First-principles data

Within DFT-r2SCAN, Sc₂FeRu in I4/mmm, no. 139 is found to have a density of 6.07 g/cm³, a cohesive energy of 5.01 eV/atom and a states at Fermi level of 0.491 per eV per atom. BaSeS in Cc, no. 9 was studied in DFT-r2SCAN, where its energy of formation equals -1.63 eV/atom. Within DFT-r2SCAN, La₂Os₂Zn in C2/c, no. 15 is found to have a net moment of 0.00 μB/atom. Within r2SCAN+rVV10, distrontium germanide in Fm-3m, no. 225 is found to have a density of 3.73 g/cm³, an energy above competing phases of 21 meV/atom and a cohesive energy of 3.29 eV/atom. Within DFT-HSE06, reidite (zirconium orthosilicate) in I4₁/a, no. 88 is found to have a calculated band gap of 6.04 eV. As measured, ZrSiO4 (I41/amd) has a band gap of 7.1 eV (estimate from synchrotron-excited luminescence spectra). La₄LuS₄Cl in R-3m, no. 166 (no spin) was studied in DFT-r2SCAN, where its volume equals 24.1 Å³/atom. Within r2SCAN+D4, NH₄SbCl₆ in C2/c, no. 15 is found to have a density of 2.63 g/cm³ and an energy above competing phases of -50 meV/atom. Li9Nd3Cu4 in P4/mmm was studied in DFT-r2SCAN, where its volume equals 20.5 Å³/atom. Tl₂PdCl₄ in P4/mmm, no. 123 (gap: HSE06, wavelength: 1550, thickness: 500) was studied in PBE with spin-orbit coupling, by independent particles and with the shift to HSE06's gap, where absorption reaches 1 per μm (remark: by direct transitions alone, 1.92 eV above the indirect gap), where its photon energy at which absorption reaches 1 per μm with spin-orbit coupling equals 3.77 eV. Li₁₃Cu₂N₅ in P6/mmm, no. 191 was studied in DFT-r2SCAN, where its volume equals 10.8 Å³/atom. AsTeI in P3m1, no. 156 was studied in DFT-HSE06, where its calculated least direct gap equals 1.55 eV. Within DFT-r2SCAN, BaReO₃Cl₃ in P2₁, no. 4 is found to have a volume of 22.6 Å³/atom. Within DFT-PBE, YCuSi in P63/mmc is found to have a shear modulus of 58 GPa and a Young's modulus of 145 GPa. KAuTe in Ibam, no. 72 was studied in DFT-HSE06, where its calculated least direct gap equals 2.78 eV. rock-salt tin(II) selenide in Fm-3m, no. 225 was studied in DFT-HSE06, where its volume equals 27.1 Å³/atom. In the lab, it shows a volume of 27.27 Å³/atom (diffraction). Within r2SCAN+U, NaYVO₄ in P-42₁m, no. 113 is found to have a net moment of 0.00 μB/atom. Within the learned potential PET-OMATPES, at its own relaxed structure and not DFT's, MnB2O4 in Pmna is found to have a volume in a learned potential, at its own relaxed structure of 8.12 Å³ per atom, a formation energy in a learned potential, at its own relaxed structures of -2.227 eV per atom and an energy above rivals in a learned potential, at its own relaxed structures of 209 meV per atom. Zr₂V₃Co in R-3m, no. 166 was studied in DFT-r2SCAN, where its volume equals 15.8 Å³/atom. MnCr₂O₆ in P4₂/mnm, no. 136 (transition: Curie) was studied in r2SCAN linear response, mean field, where its mean-field Curie temperature by linear response equals 651 K. ScFe₂Co in R-3m, no. 166 was studied in DFT-r2SCAN, where its largest atomic moment equals 2.70 μB, its magnetisation equals 1.21 T, its size of the spin polarisation at Fermi level equals 18 % and its lead of parallel spins over the best other order equals 86 meV per magnetic atom. AsSeS in P3₁21, no. 152 was studied in DFT-r2SCAN, where its energy of formation equals -0.10 eV/atom. Within diffusion Monte Carlo on cohesion (with LDA's fixed nodes, against r2SCAN+rVV10), chlorine monofluoride in P2₁/c, no. 14 is found to have a correction by diffusion Monte Carlo to the cohesive energy of -0.29 eV per atom. Within DFT-r2SCAN, ThCN in C2/m is found to have a density of 8.42 g/cm³, an energy above competing phases of 30 meV/atom and a cohesive energy of 7.26 eV/atom. Na₃MnGaO₃F₂ in P3m1, no. 156 was studied in r2SCAN+U, where its volume equals 11.3 Å³/atom. Within r2SCAN+U, KFe₂O₄ in I-4, no. 82 is found to have a calculated band gap of 0.65 eV. Within DFT-r2SCAN, nickel diphosphide in I4/mmm, no. 139 is found to have an energy of formation of -0.20 eV/atom. Experimentally, NiP2 (C2/c) has a formation enthalpy of -129.3 kJ/mol (298 K, relative to white phosphorus). InIrS₃ in P2₁/c, no. 14 was studied in DFT-r2SCAN, where its net moment equals 0.00 μB/atom. AgFe₂OF₅ in Pmma, no. 51 was studied in r2SCAN+U, where its net moment equals 0.00 μB/atom. ordered Sr₁.₅Ca₀.₅Sn in P4₂/mcm, no. 132 was studied in DFT-r2SCAN, where its energy of formation equals -0.73 eV/atom. Within DFT-r2SCAN, cobalt(IV) fluoride in Cmce, no. 64 is found to have a volume of 12.2 Å³/atom. Within r2SCANh, thortveitite-type cadmium diarsenate is found to have a calculated band gap of 3.52 eV. UIrSi in Pnma, no. 62 was studied in DFT-r2SCAN, where its net moment equals 0.00 μB/atom.